Calculated properties

Crystal  Symmetry  Case  Method  Result  lab value
WTaTiSi6  No. 3  +3% uniaxial strain along [001]  DFT (r2SCAN)  lattice parameter a 4.722 Å; length of lattice vector b 6.468 Å; lattice constant c 4.857 Å; mass per unit volume 7.550 g/cm3; mean NN distance 2.534 Å; shortest W nearest-neighbour distance 2.563 Å  -
RhSr4SbO8  No. 12  +1.5% uniaxial strain along [010]  DFT (PBEsol)  lattice parameter a 13.05 Å; length of lattice vector b 4.062 Å; lattice constant c 7.884 Å; mass per unit volume 5.864 g/cm3; mean NN distance 2.122 Å; shortest Sb nearest-neighbour distance 1.971 Å  -
AlB5N6  Pm  -  rev-vdW-DF2  lattice parameter a 6.391 Å; length of lattice vector b 2.587 Å; lattice constant c 6.911 Å; mass per unit volume 2.479 g/cm3; mean NN distance 1.468 Å; lattice parameter β (conventional cell) 104.6 degrees  -
Fe4Sr4O11  No. 65  -  DFT (r2SCAN)  lattice parameter a 7.670 Å; length of lattice vector b 10.97 Å; lattice constant c 5.467 Å; mass per unit volume 5.414 g/cm3; mean NN distance 2.038 Å; shortest Sr nearest-neighbour distance 2.526 Å  a = 7.702, b = 10.974, c = 5.473 Å (diffraction, on the paper's own axes)
MoW2TaS8  No. 25  -3% uniaxial strain along [100]  r2SCAN+rVV10  lattice parameter a 3.121 Å; length of lattice vector b 12.35 Å; lattice constant c 5.615 Å; mass per unit volume 6.912 g/cm3; mean NN distance 2.404 Å; shortest W nearest-neighbour distance 2.400 Å  -
double perovskite Pb2ScSbO6  -  -  DFT (PBE)  lattice parameter a 8.189 Å; mass per unit volume 8.190 g/cm3; mean NN distance 2.190 Å  a = 8.105 Å (double perovskite)
Mg3FeB8  Cmmm  +0.5% biaxial strain in the (001) plane  DFT (PBE)  lattice parameter a 6.781 Å; length of lattice vector b 10.55 Å; lattice constant c 3.025 Å; mass per unit volume 3.302 g/cm3; mean NN distance 1.960 Å; shortest B nearest-neighbour distance 1.712 Å  -
Ga2InN3  No. 156  -  DFT (PBE)  lattice parameter a 3.335 Å; lattice constant c 16.41 Å; mass per unit volume 6.225 g/cm3; mean NN distance 2.005 Å  -
TiWSi2  No. 44  -  DFT (PBEsol)  lattice parameter a 3.086 Å; length of lattice vector b 7.842 Å; lattice constant c 4.768 Å; mass per unit volume 8.285 g/cm3; mean NN distance 2.565 Å; shortest W nearest-neighbour distance 2.562 Å  -
Ni4Ba3P4  No. 71  -  DFT (PBE)  lattice parameter a 3.983 Å; length of lattice vector b 6.663 Å; lattice constant c 18.97 Å  -
GaAlNAs  No. 1  Cm order with 67% unlike pairs  DFT (r2SCAN)  lattice parameter a 3.555 Å; length of lattice vector b 6.172 Å; lattice constant c 6.313 Å; mass per unit volume 4.709 g/cm3; mean NN distance 2.070 Å  -
Ni6FeMn  No. 123  -1.6% biaxial strain in the (001) plane  DFT (LDA)  lattice parameter a 3.398 Å; lattice constant c 14.08 Å; mass per unit volume 9.458 g/cm3; mean NN distance 2.403 Å; shortest Fe nearest-neighbour distance 2.403 Å; d_max from Fe to its first coordination shell 2.446 Å  -
Sr2RbCsCl6  No. 38  -  DFT (r2SCAN)  lattice parameter a 10.82 Å; length of lattice vector b 4.328 Å; lattice constant c 14.21 Å; mass per unit volume 3.026 g/cm3; mean NN distance 2.984 Å; shortest Sr nearest-neighbour distance 2.853 Å  -
Ta2O5  Cmmm  +0.5% biaxial strain in the (100) plane  DFT (r2SCAN)  lattice parameter a 3.831 Å; length of lattice vector b 13.12 Å; lattice constant c 3.884 Å; mass per unit volume 7.515 g/cm3; mean NN distance 1.940 Å; shortest O nearest-neighbour distance 1.906 Å  unstrained Ta2O5 (phase not stated): density 8.2 g/cm³ (printed as specific gravity)
yttrium platinum bismuthide  No. 216  -1.5% biaxial strain in the (111) plane  DFT (PBEsol)  lattice parameter a 6.612 Å; mass per unit volume 11.33 g/cm3; mean NN distance 2.850 Å; shortest Y nearest-neighbour distance 2.851 Å; d_max from Y to its first coordination shell 2.899 Å; relative change in the (111) interplanar spacing 1.311 %  unstrained YPtBi (half-Heusler, F-43m): a = 6.65 Å (powder X-ray diffraction)
Al5Eu3Gd2  No. 59  -  PBE+U  lattice parameter a 5.761 Å; length of lattice vector b 9.392 Å; lattice constant c 9.824 Å  -